First-principles data

According to DFT-HSE06, NaTl2InF6 (Fm-3m) has a calculated bandgap of 5.6 eV.
At the DFT-HSE06 level, KAlH4 (F-43m) shows a ΔH_f of -0.2 eV per atom. In experiments on KAlH4 (Pnma), the formation enthalpy is -183.7 kJ/mol (single crystal, 298 K).
At the LDA against the same mixture level, KBe4SbO7 (P63mc) (compare: mixture) shows a ΔE_LDA vs. competing-phase mixture of -32 meV atom⁻¹.
According to DFT-r2SCAN, Th(AsO4)Cl (C2/c) has a magnetization M of 0.0 Bohr magnetons per atom.
According to DFT-r2SCAN, PtRuF8 (P-1) has a magnetization M of 0.0 Bohr magnetons per atom.
At the DFT-PBE level, NpRuZn (Imma) shows a cell volume per atom of 17 Å³/atom.
At the r2SCAN+rVV10 level, Cs2GeS4 (C2/m) shows a cell volume per atom of 32 Å³/atom. When it is measured, the volume is 32.09 Å³/atom (293 K, diffraction).
According to DFT-r2SCAN, ReOs6 (P63/m) has a K_0 of 426 GPa.
According to DFT-r2SCAN, CsTcO(OH)F2 (Pbcm) has a ρ of 5.03 g/cc, a formation energy with respect to competing phases of 0 meV atom⁻¹ and an E_coh of 4.50 eV per atom.
At the r2SCAN+D4 level, gamma-CuI (F-43m) shows a cell volume per atom of 27 Å³/atom. When it is measured, the volume is 29.08 Å³/atom (diffraction).
According to optB86b-vdW, ordered Sr0.5Ca0.5Br2 (P2/c) has a ΔH_f of -2.1 eV per atom.
According to DFT-PBE, K2HfSe3 (Cmc21) has a calculated direct gap E_g^dir of 1.74 eV.